Computed values

| formula | symmetry | case | expt. | functional | remark | result |
|---|---|---|---|---|---|---|
| Rb2CaMgAs2 | P-4m2 | - | - | r2SCAN | - | static ε_r 11.1 |
| ordered LaBr2I0.5Cl0.5 | Amm2 | +2.4% shear strain between [010] and [100] | - | M05 | - | computed bandgap energy 4.35 eV |
| ordered In0.4Al0.6N | R-3m | +2% uniaxial strain along [11-20] | - | PET-OMAD-S (machine-learned potential) | - | average volume per atom 10.1 A^3/atom |
| Mo3SnS7Te | P3m1 | -0.5% uniaxial strain along [1-100] | - | HSE06+D3(BJ) | - | computed bandgap energy 0.00 eV |
| Ca2PdO4 | Cmmm | - | - | PBEsol | - | maximum zone-centre phonon frequency ω_max of the modelled cell 530.4 cm-1 |
| HfSnO4 | Cmmm | -2.25% biaxial strain in the (100) plane | - | BEEF-vdW | - | average volume per atom 12.3 A^3/atom |
| Ti4ZrCu | P4/mmm | - | - | SevenNet-l3i5 (machine-learned potential) | doubtful: it relaxed to a cell whose proportions differ from the given one's by over 8% | bulk modulus K 109 GPa |
| wurtzite BeO | P63mc | +1% biaxial strain in the (10-10) plane | unstrained BeO (P63mc): thermal conductivity = 210 W/(m K) (300 K), thermal conductivity = 370 W/(m K) (300 K); unstrained BeO (bromellite, P63mc): thermal conductivity = 370 W/(m K) (in the basal plane) | PBEsol | - | lowest q = 0 optical phonon frequency ν_opt (minus sign if imaginary) 319.4 cm-1; Tr(κ_L)/3 at 300 K 330.6 W/(m K); κ_L perpendicular to c at 300 K 333.9 W/(m K); c-axis κ_lat at 300 K 324.1 W/(m K); Tr(κ_L)/3 at 300 K with zero isotopic mass variance 337.7 W/(m K) |
| Lu2AlSi2 | Immm | - | - | r2SCAN | - | room-temperature resistivity 20.7 μΩ·cm |
| FeOsRhGe | F-43m | - | - | LDA | doubtful: it includes the strain energy of another functional's geometry | ΔH_f 0.02 eV per atom |
| NiAs-type IrSn | - | - | a = 3.99 Å (NiAs type) | r2SCAN | - | unit-cell edge length a 3.991 Å; lattice constant c 5.631 Å; ρ 13.30 g/cm3; ⟨d_NN⟩ 2.700 Å; average bond length from Sn to its 6 closest atoms 2.700 Å |
| Al6Si5 | R-3c | on the lattice of Al6Ge5 | - | PBEsol | without LO-TO splitting | highest-frequency Γ mode without LO–TO splitting 401 cm-1 |
| LaCoIn5 | P4/mmm | - | - | vdW-DF-C09 | - | average volume per atom 23.0 A^3/atom |
| ZrPd2Ga | Fm-3m | - | - | sX-LDA | - | electronic DOS in a window of about ±0.2 eV centered on the Fermi energy 0.589 states/eV per atom; average v_F 4.730 10⁵ m/s |
| Nb3Ru2Cu | P4/mmm | - | - | OFR2 | doubtful: it includes the strain energy of another functional's geometry | ΔH_f -0.07 eV per atom |
| CaAlPO | P6_3mc | - | - | PBEsol | - | bulk modulus K 81 GPa |
| TiIn | P4/mmm | - | - | HSE06 | - | electronic DOS in a window of about ±0.2 eV centered on the Fermi energy 0.463 states/eV per atom; average v_F 6.779 10⁵ m/s |
| Ba2Se3 | P-1 | - | - | AFQMC | - | cohesive energy 4.140 eV per atom |
| Cu4ZrS4 | I-42m | - | - | MACE-MPA-0 (machine-learned potential) | - | Hill-averaged shear modulus G_H 35.66 GPa; Young's modulus (Voigt–Reuss–Hill average) 91.27 GPa; single-crystal elastic constant C11 119.6 GPa; single-crystal elastic constant C12 42.40 GPa; single-crystal elastic constant C13 48.27 GPa; single-crystal elastic constant C33 104.7 GPa |
| PdNiSi4 | R-3m | - | - | PET-OMat-S (machine-learned potential) | doubtful: it relaxed to a cell whose proportions differ from the given one's by over 8% | lowest q = 0 optical phonon frequency ν_opt (minus sign if imaginary) 60.23 cm-1 |
| CaHgO2 | P63/mmc | - | - | HSE06 | without LO-TO splitting | highest-frequency Γ mode without LO–TO splitting 746 cm-1 |
| Ag2N2C2SO | Pm | - | - | MACE-MPA-0+D3(BJ) (machine-learned potential) | doubtful: it relaxed to a cell whose proportions differ from the given one's by over 8% | Θ_D (elastic) 153.0 K |
| ordered In0.5Al1.5NAs | P3m1 | +1% biaxial strain in the (11-20) plane | - | r2SCAN | - | electronic DOS in a window of about ±0.2 eV centered on the Fermi energy 0.060 states/eV per atom; E_strain 1.882 meV per atom; average in-plane normal stress (+ tensile, − compressive) 1.706 GPa |
| NaCu3O2 | P2 | - | - | HSE06 | - | computed bandgap energy 2.39 eV |
| wurtzite ZnO | - | -2.4% biaxial strain in the (10-10) plane | unstrained ZnO (P63mc): volume = 11.90 Å³/atom (293 K, diffraction) | PBEsol | - | average volume per atom 11.5 A^3/atom |
| Ca2TiSnO6 | Fm-3m | - | - | HISS | doubtful | m_e* 2.01 m_e |
| NbP2 | C2/m | +2.4% uniaxial strain along [010] | - | AM05 | - | E_strain 6.360 meV per atom; σ (uniaxial, tension positive) 5.562 GPa |
| La2Y2O4TeSe | Amm2 | -2% biaxial strain in the (001) plane | - | r2SCAN | without LO-TO splitting | highest-frequency Γ mode without LO–TO splitting 599 cm-1 |
| Cu2SnTe3 | Imm2 | -1.6% biaxial strain in the (001) plane | - | r2SCAN | - | average volume per atom 28.3 A^3/atom |
| hexacelsian (BaAl2Si2O8) | P-3 | - | BaAl2Si2O8 (P21/c): volume = 14.35 Å³/atom (diffraction) | r2SCAN | - | average volume per atom 14.6 A^3/atom |
| ordered Cs0.5Rb0.5Sr0.5Ca0.5As | Pmm2 | - | - | HSE06 | doubtful: it includes the strain energy of another functional's geometry | excess enthalpy over a mechanical mixture of P-4m2 Rb2SrCaAs2 and P-4m2 Cs2SrCaAs2 2.741 meV per atom |
| Sc4PN3 | Pm-3m | - | - | HISS | doubtful: the cell and its end members may not have kept one structure | excess enthalpy over a mechanical mixture of Fm-3m ScN and Fm-3m ScP 414.8 meV per atom |